Computed values

| Formula | Symmetry | System | Method | Remark | Result | observed |
|---|---|---|---|---|---|---|
| ZrHf2S2Se4 | P-3m1 | - | rVV10 | - | bulk modulus 37 GPa | - |
| Nb2VZn | #123 | - | rVV10 | - | volume 16.4 Å³/atom | - |
| EuAgTeF | #129 | - | r2SCAN | - | shear modulus (Hill average) 23.40 GPa; Young's modulus (Hill average) 61.20 GPa; elastic constant C11 93.80 GPa; elastic constant C12 32.37 GPa; elastic constant C13 41.65 GPa; elastic constant C33 63.89 GPa | - |
| TiIrGe | #187 | -1.5% [0001] uniaxial strain | PET-OMat-S (machine-learned potential) | - | volume 15.1 Å³/atom | - |
| Ca4N2ClI | #166 | - | r2SCAN | - | formation energy -1.63 eV/atom | - |
| InAl3P2Sb2 | #38 | - | PBEsol | doubtful: the gap is so narrow that the bands may be inverted | hole mass (harmonic mean over directions) 0.140 m_e | - |
| LaMo2Ge2C | #123 | - | PET-OMAD-S (machine-learned potential) | - | volume 16.6 Å³/atom | - |
| K2ScO6Cl | #225 | - | G0W0+BSE | - | binding energy of the lowest direct exciton 0.649 eV; refractive index at 589 nm with excitons 2.029 | - |
| Mg5ZnSe | P4/mmm | - | HSEsol | - | calculated band gap 0.00 eV | - |
| ilmenite-type MgGeO3 | - | - | HSE06 | - | volume 9.7 Å³/atom | volume = 9.67 Å³/atom (diffraction) |
| Ta2WN3 | P-62c | - | PBEsol | without LO-TO splitting | highest zone-center phonon frequency 677 cm-1 | - |
| cubic GaN | - | biaxial ε_∥ = +1.2%, (110) plane | r2SCAN | - | static dielectric constant 10.2 | unstrained GaN (zincblende, F-43m): static permittivity = 9.4 (300 K) |